| formula | space group | case | theory | result | experiment |
|---|---|---|---|---|---|
| Al2Te3 | I41md | - | HSE06 | calculated energy band gap 2.45 eV | Al2Te3 (hexagonal, P63mc): band gap 2.3 eV |
| MgZnSe₂ | Pmc2₁, no. 26 | - | r2SCAN | atomic volume 24.5 Å3/atom | - |
| V₂RhPd | P4/mmm, no. 123 | - | HISS | electronic DOS in a window of about ±0.2 eV centered on the Fermi energy 0.606 states/eV per atom; mean magnitude of the group velocity on the Fermi surface 5.324 10⁵ m/s | - |
| MoAl₈ | I4/mmm, no. 139 | - | optB86b-vdW | electronic DOS in a window of about ±0.2 eV centered on the Fermi energy 0.501 states/eV per atom | - |
| Nb₂ZrSe₄Te₂ | P-3m1, no. 164 | - | HSE06+D3(BJ) | calculated energy band gap 0.00 eV | - |
| Mn₂Co₃Si | P6₃/mmc, no. 194 | - | SCAN | magnetic moment per atom 2.02 μB/atom | - |
| copper zinc tin sulfide | Pmn2₁, no. 31 | P = 8 GPa | PBEsol | atomic volume 17.9 Å3/atom | Cu2ZnSnS4 (I-4) at ambient pressure: volume 20.02 Å³/atom (293 K, diffraction) |
| Sb₈Se₅STe₆ | Cm, no. 8 | - | MACE-MPA-0+D3(BJ) (machine-learned potential) | atomic volume 28.5 Å3/atom | - |